Within r2SCAN+rVV10, VAu5BeSb3 in Pmma is found to have a calculated density of 11.50 g/cc, an energy above the convex hull of competing phases of 138 meV/atom, an E_coh of 3.60 eV atom⁻¹ and a DOS at EF of 0.47 per eV per atom. Within r2SCAN, CrO₆Y₂ in Pc, #7 is found to have a calculated lowest direct bandgap of 2.35 eV. Within r2SCAN+rVV10, Zn3Sb2As4 in Fd-3m is found to have a net magnetic moment μ of 0.0 μB/atom. beryllium metaphosphate (BeP₂O₆) in I4̄2d, #122 was studied in r2SCAN, where its high-frequency dielectric constant ε∞ (r2SCAN) equals 2.37. NaZnSiO3(OH) in P212121 was studied in r2SCAN, where its modulus of rigidity equals 33 GPa and its modulus of elasticity equals 87 GPa. zinc-blende nickel mononitride was studied in r2SCAN, where its E_f equals 0.4 eV atom⁻¹. Within r2SCAN, Lu₂O₅Ru in Cm, #8 (remark: the magnetic order is undecided) is found to have a net magnetic moment μ of 0.0 μB/atom. BaFe₂O₃(OH)₂·7H₂O in P1̄, #2 was studied in r2SCAN+U+rVV10, where its modulus of rigidity equals 9 GPa and its modulus of elasticity equals 24 GPa. AgZrO3 in Pc was studied in r2SCAN, where its E_f equals -2.3 eV atom⁻¹. Within r2SCAN+U+rVV10, Br₇Li₇MgMn₆Se₇ in P3, #143 is found to have a modulus of rigidity of 10 GPa and a modulus of elasticity of 27 GPa. The (30-32) surface of V3Co3GaGe2 in P-62m was studied in r2SCAN, where its surface energy γ equals 1.9 J/m^2. GeMn₂Se₆Ta in R3̄, #148 was studied in r2SCAN+rVV10, where its calculated energy gap equals 0.8 eV. Co₆Cr₃H₁₀Ni in C2/m, #12 was studied in r2SCAN, where its calculated density equals 6.94 g/cc, its energy above the convex hull of competing phases equals 97 meV/atom, its E_coh equals 3.25 eV atom⁻¹ and its DOS at EF equals 0.36 per eV per atom. Within r2SCAN, FeScGaAlN4 in Pc is found to have a volume of 12 Å³ per atom. Within r2SCAN, CCrNi in R3̄m, #166 is found to have a volume of 10 Å³ per atom. O₆OsPb₂Sc in C2/m, #12 was studied in HSE06, where its calculated energy gap equals 1.5 eV. Within r2SCAN, Mn₃N₃Zr in P6₃/mmc, #194 is found to have a calculated energy gap of 0.0 eV. Al₂O₆V₃ in Fddd, #70 was studied in r2SCAN+U, where its highest magnetic moment on any atom equals 2.13 Bohr magnetons, its μ0M equals 0.00 T and its magnetic energy difference ΔE = E_other − EFM (lowest-energy other order) equals -304 meV per magnetic atom. alumotantite (aluminum tantalate) was studied in G₀W₀@r2SCAN, where its lowest direct QP gap from one-shot GW starting from r2SCAN equals 5.64 eV and its energy of the minimum direct gap above Eg in r²SCAN-based G₀W₀ equals 0.14 eV. The (001) surface of Mn2FeIr in P4/mmm was studied in r2SCAN, where its surface energy γ equals 2.4 J/m^2. RuN2 in Pnnm was studied in r2SCAN+DMFT at 600 K with a fixed double counting, paramagnetic, where its paramagnetic DMFT band gap equals 0.0 eV, its DMFT mass enhancement equals 1.12, its DMFT-calculated electronic heat capacity coefficient per f.u. equals 2.2 mJ/(mol K²), its largest equal-time local moment along one axis in DMFT equals 1.42 Bohr magnetons and its largest long-lived local moment along one axis in paramagnetic DMFT equals 0.09 Bohr magnetons. Within r2SCAN+rVV10, C₃N₅Sc in P2₁/c, #14 is found to have a net magnetic moment μ of 0.0 μB/atom. Within the learned potential PET-MAD, at its own relaxed structure and not DFT's, Bi₂Te₇Zn₄ in P3m1, #156 is found to have a MLIP-relaxed volume of 31.32 Å³ per atom, a formation energy from a machine learning potential at its own optimized geometries of -0.448 eV atom⁻¹ and a ΔE_MLIP vs. competing phases (all phases MLIP-relaxed) of 29 meV/atom. Within r2SCAN+rVV10, Mg₃O₂Se in P4/mmm, #123 is found to have a net magnetic moment μ of 0.0 μB/atom. O₅RhTiY in P2₁/c, #14 was studied in r2SCAN+rVV10, where its volume equals 11 Å³ per atom. Co₂HMnO₆ in Cm, #8 was studied in HSE06, where its calculated energy gap equals 1.6 eV. Within r2SCAN+rVV10, Rb₃SbTe₄ in R3c, #161 is found to have a modulus of rigidity of 4 GPa and a modulus of elasticity of 11 GPa. AgAlTe2 in I-42d was studied in HSE06, where its calculated lowest direct bandgap equals 2.07 eV and its calculated fundamental gap including spin–orbit effects equals 1.86 eV. When it is measured, the band gap is 2.2 eV (chalcopyrite) and the band gap is 2.27 eV (300 K, room-temperature measurement quoted from Tell et al.). Al₄Fe₂Sc in I4/mmm, #139 was studied in revTPSS (remark: the magnetic order is undecided), where its net magnetic moment μ equals 0.5 μB/atom. Mn₂MoO₆Zn in R3, #146 was studied in r2SCAN+U+rVV10, where its volume equals 11 Å³ per atom. Within r2SCAN, the (120) surface of Sr4CaFe5O15 in P4/m is found to have a surface energy γ of 1.2 J/m^2. Within r2SCAN, the (1-10) surface of Co3NiAlSi3 in P1 (no spin) is found to have a surface energy γ of 2.3 J/m^2.